DFT results

crystal & space group & case & functional & remark & result & experimental value \\
\hline
HfSnO₄ & Cmmm & using the HfGeO₄ cell parameters & PET-OMAD-S (machine-learned potential) & without LO-TO splitting & highest zone-center phonon 911 cm⁻¹ & - \\
AuNbP₂ & R-3m & - & PET-MAD-S 1.6 (machine-learned potential) & doubtful: it relaxed to a cell whose proportions differ from the given one's by over 8% & elastic constant C11 140.7 GPa; elastic constant C12 73.51 GPa; elastic constant C13 66.76 GPa; elastic constant C33 170.6 GPa; elastic constant C44 -87.09 GPa & - \\
wurtzite beryllium selenide & - & - & revPBE+D3(BJ) & - & lowest optical phonon at the zone centre (negative if imaginary) 95.16 cm⁻¹; mean electronic relative permittivity 6.051; long-wavelength refractive index (mean over directions) 2.460; birefringence (extraordinary less ordinary index) 0.031 & BeSe (F-43m): electronic permittivity 6.1 \\
zinc-blende aluminium phosphide & - & applied [110]–[001] shear of +2.25% & PBE0 & - & computed smallest direct gap 4.971 eV & unstrained AlP (zincblende, F-43m): smallest direct gap 3.63 eV (4 K, optical) \\